DFT results

We ran DFT (LDA) on RhCo (space group No. 123) and found that its theoretical density is 11.65 g/cm³ and its ⟨d_NN⟩ is 2.523 Å.
We ran DFT-PBE on TaNbCN (space group No. 25) and found that its theoretical density is 11.07 g/cm³ and its ⟨d_NN⟩ is 2.233 Å.
When Hf₂VRu₃Si₃ (space group No. 38) is calculated with DFT-PBEsol, the theoretical density is 10.04 g/cm³, the ⟨d_NN⟩ is 2.497 Å, the lattice constant a is 3.606 Å, the lattice constant b is 11.06 Å, the c is 6.598 Å and the average of the 11 shortest interatomic distances from the Hf site is 2.820 Å.
We ran DFT-PBE on Mn₂HgS₃ (space group No. 44) (magnetic moments reversed on every other (001) plane) and found that its theoretical density is 4.928 g/cm³ and its ⟨d_NN⟩ is 2.404 Å.
When Sn3SrNb2O9 (space group P-3m1) is calculated with DFT-PBEsol, the theoretical density is 5.510 g/cm³, the ⟨d_NN⟩ is 2.091 Å, the lattice constant a is 5.769 Å, the c is 8.088 Å and the mean first-shell distance at the Sn site is 2.784 Å.
When GeSiC2 (space group P3m1) is calculated with DFT-PBE, the theoretical density is 4.569 g/cm³, the ⟨d_NN⟩ is 1.925 Å, the lattice constant a is 3.172 Å, the c is 10.40 Å and the average of the 4 shortest interatomic distances from the Ge site is 1.969 Å.
Experiment gives PdFe (P4/mmm) a = 2.73, c = 3.73 Å (L1_0, small primitive tetragonal cell). We ran DFT-PBE on L10 PdFe and found that its theoretical density is 9.742 g/cm³, its ⟨d_NN⟩ is 2.687 Å, its lattice constant a is 2.709 Å, its c is 3.769 Å and its average of the 12 shortest interatomic distances from the Pd site is 2.694 Å.
We ran DFT-PBE on ordered LiTa₀.₅Nb₀.₅Se₃ (space group No. 146) and found that its theoretical density is 5.673 g/cm³, its ⟨d_NN⟩ is 2.516 Å, its lattice constant a is 6.632 Å, its c is 17.56 Å and its average of the 4 shortest interatomic distances from the Se site is 2.648 Å.
In experiments on RhTe2 (P-3m1), the density is 8.26 g/cm³ (X-ray density) and a = 3.92, c = 5.41 Å (CdI2 type, high-temperature form). When 1T-RhTe2 (space group P-3m1) is calculated with PBE+D3(BJ), the theoretical density is 8.530 g/cm³, the ⟨d_NN⟩ is 2.646 Å, the lattice constant a is 3.910 Å, the c is 5.265 Å and the average of the 6 shortest interatomic distances from the Rh site is 2.646 Å.
When AlRu (Pm-3m) is measured, the density is 7.95 g/cm³ (B2) and a = 2.992 Å (diffraction). We ran DFT-PBE on CsCl-type AlRu and found that its theoretical density is 7.845 g/cm³, its ⟨d_NN⟩ is 2.601 Å, its lattice constant a is 3.004 Å and its average of the 8 shortest interatomic distances from the Al site is 2.601 Å.
When In₂Te₅ (space group No. 87) is calculated with DFT-PBEsol, the theoretical density is 6.195 g/cm³, the ⟨d_NN⟩ is 2.856 Å, the lattice constant a is 7.987 Å, the c is 7.292 Å and the average of the 4 shortest interatomic distances from the In site is 2.829 Å.
We ran DFT (r2SCAN) on PbZn₅S₃Se₃ (space group No. 8) and found that its theoretical density is 5.154 g/cm³, its ⟨d_NN⟩ is 2.396 Å, its lattice constant a is 14.65 Å, its lattice constant b is 3.977 Å, its c is 9.806 Å and its angle between the a and c axes of the conventional cell is 102.1 degrees.
When AlBNAs (space group No. 156) is calculated with rev-vdW-DF2, the theoretical density is 3.765 g/cm³, the ⟨d_NN⟩ is 1.938 Å, the lattice constant a is 3.137 Å, the c is 19.67 Å and the mean first-shell distance at the Al site is 1.852 Å.
When Ni (Fm-3m) is measured, the density is 8.9 g/cm³ (cubic, 293 K). We ran DFT-PBEsol on Ni (space group Fm-3m) (remark: doubtful) and found that its theoretical density is 9.379 g/cm³.
We ran DFT-PBEsol on VFeTiO5 (space group Cm) and found that its theoretical density is 4.437 g/cm³, its ⟨d_NN⟩ is 1.883 Å, its lattice constant a is 9.751 Å, its lattice constant b is 3.595 Å, its c is 10.02 Å and its angle between the a and c axes of the conventional cell is 90.00 degrees.
When Ti₂NbN₂ (space group No. 160) is calculated with DFT-PBE, the theoretical density is 6.174 g/cm³, the ⟨d_NN⟩ is 2.127 Å, the lattice constant a is 3.034 Å, the c is 21.93 Å and the mean first-shell distance at the Ti site is 2.126 Å.
When GePb2O6 (space group C222) is calculated with DFT-PBE (remark: doubtful), the theoretical density is 4.741 g/cm³, the ⟨d_NN⟩ is 1.906 Å, the lattice constant a is 5.961 Å, the lattice constant b is 10.19 Å, the c is 6.723 Å and the average of the 4 shortest interatomic distances from the Pb site is 2.066 Å.
When ZnSn₅O₆ (space group No. 99) is calculated with PBE+D3(BJ), the theoretical density is 6.040 g/cm³, the ⟨d_NN⟩ is 2.185 Å, the lattice constant a is 3.862 Å, the c is 13.91 Å and the average of the 4 shortest interatomic distances from the Zn site is 2.004 Å.
When HfTaCSn (space group No. 156) is calculated with DFT-PBEsol, the theoretical density is 10.69 g/cm³, the ⟨d_NN⟩ is 2.376 Å, the lattice constant a is 3.265 Å, the c is 16.50 Å and the mean first-shell distance at the Hf site is 2.936 Å.
We ran DFT-PBE on Ni2In-type MnPtGa (magnetic moments reversed on every other (101̄0) plane) and found that its theoretical density is 11.72 g/cm³ and its ⟨d_NN⟩ is 2.594 Å.
When A15 Mo3Ga (space group Pm-3n) (-2% biaxial strain in the (001) plane) is calculated with DFT-PBE, the theoretical density is 9.965 g/cm³, the ⟨d_NN⟩ is 2.522 Å, the minimum first-shell distance around Ga is 2.723 Å, the first-shell Ga bond distance (max.) is 2.792 Å and the (001) out-of-plane strain is 1.250 %.
We ran DFT-PBEsol on RuNiSi₄ (space group No. 166) and found that its theoretical density is 5.423 g/cm³, its ⟨d_NN⟩ is 2.371 Å, its lattice constant a is 3.827 Å, its c is 39.42 Å and its average of the 8 shortest interatomic distances from the Ru site is 2.434 Å.
When Sr₂HfSnO₆ (space group No. 123) is calculated with DFT-PBE, the theoretical density is 6.725 g/cm³, the ⟨d_NN⟩ is 2.226 Å, the lattice constant a is 4.135 Å, the c is 8.211 Å and the average of the 6 shortest interatomic distances from the Hf site is 2.065 Å.
In experiments on CsAsF6 (R-3), a = 7.723 Å (single crystal, single-crystal X-ray diffraction). We ran DFT-PBE on CsAsF6 (space group R-3) and found that its theoretical density is 3.537 g/cm³, its ⟨d_NN⟩ is 1.959 Å, its lattice constant a is 8.024 Å, its c is 8.130 Å and its average of the 12 shortest interatomic distances from the Cs site is 3.288 Å.
We ran DFT-PBEsol on HfSnZr2O6Se2 (space group Fmm2) and found that its theoretical density is 6.619 g/cm³, its ⟨d_NN⟩ is 2.104 Å, its lattice constant a is 7.258 Å, its lattice constant b is 7.558 Å, its c is 13.42 Å and its average of the 2 shortest interatomic distances from the Se site is 2.567 Å.
We ran rev-vdW-DF2 on Cr₂PCl (space group No. 99) and found that its theoretical density is 4.203 g/cm³, its ⟨d_NN⟩ is 2.336 Å, its lattice constant a is 3.425 Å, its c is 5.739 Å and its average of the 4 shortest interatomic distances from the Cr site is 2.336 Å.
When Li2SbNbO6 (space group R3) is calculated with DFT-PBEsol, the theoretical density is 4.798 g/cm³, the ⟨d_NN⟩ is 1.978 Å, the lattice constant a is 5.229 Å, the c is 14.23 Å and the average of the 6 shortest interatomic distances from the Sb site is 2.007 Å.
When ordered In₀.₂Ga₀.₄Al₀.₄P (space group No. 8) is calculated with DFT (r2SCAN), the theoretical density is 3.606 g/cm³, the ⟨d_NN⟩ is 2.379 Å, the lattice constant a is 12.99 Å, the lattice constant b is 3.920 Å, the c is 9.614 Å and the angle between the a and c axes of the conventional cell is 119.4 degrees.
When Ca₂TiPbO₆ (space group No. 123) is calculated with DFT-PBEsol, the theoretical density is 5.468 g/cm³, the ⟨d_NN⟩ is 2.111 Å, the lattice constant a is 4.036 Å, the c is 8.040 Å and the average of the 12 shortest interatomic distances from the Ca site is 2.853 Å.
Measurements on unstrained BaTiO3 (cubic, Pm-3m) find a density of 6.017 g/cm³ (above 393 K). When cubic perovskite BaTiO₃ (uniaxial strain ε = -2% along [001]) is calculated with DFT (LDA), the theoretical density is 6.334 g/cm³, the ⟨d_NN⟩ is 2.124 Å, the minimum first-shell distance around Ba is 2.774 Å, the first-shell Ba bond distance (max.) is 2.809 Å and the ⟨ε_⊥⟩ is 0.536 %.
When Pb3HfTi2O9 (space group Pmm2) is calculated with DFT-PBEsol, the theoretical density is 8.755 g/cm³, the ⟨d_NN⟩ is 2.023 Å, the lattice constant a is 3.974 Å, the lattice constant b is 11.79 Å, the c is 4.211 Å and the average of the 6 shortest interatomic distances from the Hf site is 2.071 Å.
When ordered Ga₀.₅Al₀.₅P (space group No. 156) (ordered, space group P3m1, 25% unlike pairs) is calculated with DFT-PBE, the theoretical density is 3.158 g/cm³, the ⟨d_NN⟩ is 2.381 Å, the lattice constant a is 3.884 Å and the c is 25.55 Å.